Computed values

compound, space group, system, functional, result, experiment
CsNa2Pb2Cl7, I4/mmm, -, "HSE06, on r2SCAN's cells", pressure coefficient of the HSE06 band gap -112.5 meV per GPa; dE_g/d(ln V) (HSE06) 2.07 eV, -
PtAuAl3, No. 156, "wavelength: 633, thickness: 10", r2SCAN+rVV10, smallest principal plasma frequency ħω_p 4.08 eV; spectral reflectance at 633 nm 46 %; −Re(ε)/Im(ε) at a wavelength of 633 nm 0.00; CIE 1976 lightness (L*) 76; CIELAB a* -3; CIELAB b* 1, -
RbMg3Co2Tl6, No. 191, -, r²SCAN, crystal density 8.51 g/cc; E_compound − E_competing phases 146 meV atom⁻¹; cohesive energy Ec 2.24 eV per atom; density of states at the Fermi level 0.47 per eV per atom, -
La2Cd9Bi8, No. 6, -, r²SCAN, magnetic moment per atom 0.0 Bohr magnetons per atom, -
TcMnAs, No. 189, -, r²SCAN, magnetic moment per atom 1.3 Bohr magnetons per atom, -
RbCdCl3, No. 62, -, GGA-PBE, magnetic moment per atom 0.0 Bohr magnetons per atom, -
Cl2·2H2O, No. 5, -, r2SCAN+D4, ΔEf -0.8 eV per atom, -
BaW3O9, No. 191, -, r²SCAN, magnetic moment per atom 0.0 Bohr magnetons per atom, -
TeSe2, No. 12, -, r2SCAN+D4, magnetic moment per atom 0.0 Bohr magnetons per atom, -
Cd4BeSe5, I-4, -, r2SCAN+rVV10, magnetic moment per atom 0.0 Bohr magnetons per atom, -
VMoO5, No. 85, -, r2SCAN+U+rVV10, magnetic moment per atom 0.0 Bohr magnetons per atom, -
Na3TlBr4, No. 221, -, r2SCAN+rVV10, ΔEf -1.5 eV per atom, -
Mn5PtGa3, No. 12, -, r²SCAN, magnetic moment per atom 0.0 Bohr magnetons per atom, -
FeCoB, No. 127, -, GGA-PBE, V/N 9 Å^3/atom, -
AgBiO3, Im-3, -, r²SCAN, V/N 14 Å^3/atom, AgBiO3 (R-3): volume 14.81 Å³/atom (diffraction)
TlCuMnS2, No. 66, -, r²SCAN, crystal density 6.25 g/cc; E_compound − E_competing phases 7 meV atom⁻¹; cohesive energy Ec 3.69 eV per atom, -
CrReO4F2, No. 1, -, r2SCAN+U, V/N 12 Å^3/atom, -
Ba2MnSbO6, I4/mmm, -, r2SCAN+U+rVV10, V/N 13 Å^3/atom, -
Li5YO4, C2/m, -, r2SCANh, ΔEf -2.4 eV per atom, -
NaCoH4, No. 63, -, r²SCAN, crystal density 3.00 g/cc; E_compound − E_competing phases 93 meV atom⁻¹; cohesive energy Ec 2.60 eV per atom, -
Li2TcO3, No. 12, -, GGA-PBE, crystal density 4.89 g/cc; E_compound − E_competing phases 15 meV atom⁻¹; cohesive energy Ec 5.03 eV per atom, -
NiPd8As, No. 12, -, GGA-PBE, V/N 15 Å^3/atom, -
MoRe3Al4, No. 99, -, GGA-PBE, V/N 15 Å^3/atom, -
W4OsC3, No. 166, -, r²SCAN, crystal density 17.17 g/cc; E_compound − E_competing phases 95 meV atom⁻¹; cohesive energy Ec 7.90 eV per atom; density of states at the Fermi level 0.35 per eV per atom, -